Simulation summary

Q: What does r2SCAN meta-GGA give for CsCl-type LaN?
A: The V/N is 15.9 Å3/atom.
Measurements on LaN (Fm-3m) find a volume of 18.30 Å³/atom (diffraction).

Q: What does r2SCAN meta-GGA give for the (211) surface of Fr2Te (Fm-3m)?
A: The specific surface energy is 0.20 J m-2.

Task: estimate the r²SCAN+rVV10 result for Al1 In1 Nb1 Se5 (P-1, no. 2).
Answer: density 5.14 g/cc, formation energy ΔEcp relative to the most competing phases 20 meV/atom, atomization energy per atom 4.22 eV per atom and total density of states (TDOS) at EF 0.11 per eV per atom

Task: estimate the r2SCAN meta-GGA result for Au2 Ba1 Nb1 S4 (Cm, no. 8).
Answer: density 6.14 g/cc, formation energy ΔEcp relative to the most competing phases 52 meV/atom, atomization energy per atom 4.49 eV per atom and total density of states (TDOS) at EF 0.26 per eV per atom

Q: What does r2SCAN meta-GGA give for Fe4TlSb12 skutterudite?
A: The density is 7.90 g/cc, the formation energy ΔEcp relative to the most competing phases is 42 meV/atom, the atomization energy per atom is 2.98 eV per atom and the total density of states (TDOS) at EF is 0.23 per eV per atom.

Q: What does HSE06 hybrid DFT give for B2 F10 Si1 (I-4m2, no. 119)?
A: The calculated energy band gap is 10.60 eV.

Q: What does r2SCAN meta-GGA give for ScTa6Ge (Pm)?
A: The heat of formation is -0.21 eV per atom.

Task: estimate the r²SCAN+rVV10 result for Br6 Cd1 Cl2 Cs6 (Fm-3m, no. 225).
Answer: V/N 45.8 Å3/atom

Task: estimate the r2SCAN meta-GGA result for Al6 Cu5 Li1 Te12 (C2, no. 5).
Answer: net magnetic moment μ 0.00 μB/atom

Task: estimate the r2SCAN meta-GGA result for a (10-10) slab of Fe3 Ge1 Sc1 Zr1 (P63mc, no. 186).
Answer: electron work function 4.47 eV

Task: estimate the DFT (PBEsol) result for Al4 La1 Si3 (R-3m, no. 166).
Answer: density 3.43 g/cc and total density of states (TDOS) at EF 0.42 per eV per atom

Q: What does r²SCAN+U give for the (10-1) surface of Mn5SiO12 (C2/m)?
A: The specific surface energy is 1.10 J m-2.

Task: estimate the r2SCAN meta-GGA result for Gd4O5 (Iba2).
Answer: highest magnetic moment on any atom 6.90 μB, saturation magnetic polarisation Js 0.00 T and energy of the lowest non-ferromagnetic order relative to the ferromagnetic state -17 meV per magnetic atom

Q: What does r2SCAN meta-GGA give for Co3WN5 (P-1) (remark: the magnetic order is undecided)?
A: The highest magnetic moment on any atom is 1.16 μB, the saturation magnetic polarisation Js is 0.00 T and the unsigned degree of spin polarisation at EF is 0.00 %.

Task: estimate the r2SCAN meta-GGA result for Ba2 O7 Sb2 (Imma, no. 74).
Answer: heat of formation -2.24 eV per atom

Q: What does r²SCAN+DMFT at 600 K give for layered LiTiO2 (R-3m, no. 166) (double counting: following, kelvin: 600)?
A: The minimum of the magnetic-ion character at the VBM and at the CBM (DMFT, 0 if gapless or if the gap is set by a wide band) is 0.00 %.

Q: What does DFT (PBEsol) give for Co1 Ni1 (Pnma, no. 62)?
A: The heat of formation is -0.01 eV per atom.

Q: What does r2SCAN meta-GGA give for Ca3La12Ni5N15 (P2)?
A: The density is 6.29 g/cc, the formation energy ΔEcp relative to the most competing phases is 23 meV/atom, the atomization energy per atom is 5.47 eV per atom and the total density of states (TDOS) at EF is 0.28 per eV per atom.

Task: estimate the r2SCAN meta-GGA result for Ge3 N5 Ti1 (R3m, no. 160).
Answer: calculated energy band gap 0.00 eV

Task: estimate the r2SCAN meta-GGA result for NaCaSb (P-62m).
Answer: G-modulus 25 GPa and tensile modulus 61 GPa

Q: What does r²SCAN+rVV10 give for Bi2 O5 Zr1 (Fdd2, no. 43)?
A: The V/N is 15.7 Å3/atom.

Q: What does r2SCAN meta-GGA give for Au1 Fe1 Si2 (P4/mmm, no. 123)?
A: The V/N is 13.7 Å3/atom.

Task: estimate the r²SCAN+rVV10 result for a (1 1 0) slab of Mn2 Nb1 (I4/mmm, no. 139).
Answer: specific surface energy 2.34 J m-2

Task: estimate the DFT (PBEsol) result for As2 Be2 O7 (P-1, no. 2).
Answer: heat of formation -1.74 eV per atom

Q: What does r2SCAN meta-GGA give for Li2S (P-3m1)?
A: The net magnetic moment μ is 0.00 μB/atom.

Task: estimate the r2SCAN meta-GGA result for C3 Mn1 V1 Y2 (C2/m, no. 12).
Answer: V/N 13.9 Å3/atom

Task: estimate the r²SCAN+rVV10 result for Ge1 Se6 Si2 (P-31m, no. 162).
Answer: heat of formation -0.32 eV per atom

Task: estimate the r²SCAN+rVV10 result for N1 O5 P1 (P21, no. 4) (remark: the magnetic order is undecided).
Answer: highest magnetic moment on any atom 0.57 μB, saturation magnetic polarisation Js 0.07 T and energy of the lowest non-ferromagnetic order relative to the ferromagnetic state 0.0 meV per magnetic atom

Task: estimate the DFT (PBEsol) result for Cu1 Mg1 Zn3 (P1, no. 1).
Answer: heat of formation -0.12 eV per atom

Task: estimate the r²SCAN+rVV10 result for SeO (Fmm2).
Answer: calculated energy band gap 0.00 eV

Task: estimate the DFT (PBEsol) result for Sc2ZrFe (Cmcm).
Answer: bulk modulus K 83 GPa

Task: estimate the r²SCAN+rVV10 result for Zr8O10N2Se3 (R-3m).
Answer: V/N 13.7 Å3/atom